| Compound | Space group | Functional | a-axis refractive index at 589 nm | Refractive index along the b axis at 589 nm | RI at 589 nm (along c) | measured |
|---|---|---|---|---|---|---|
| tellurium dioxide | Fdd2 | r2SCAN shifted to the HSE06 gap | 2.18 | 2.29 | 1.94 | TeO2 (P41212): refractive index 2.26 (in the basal plane), refractive index 2.43 (at 589 nm, along c) |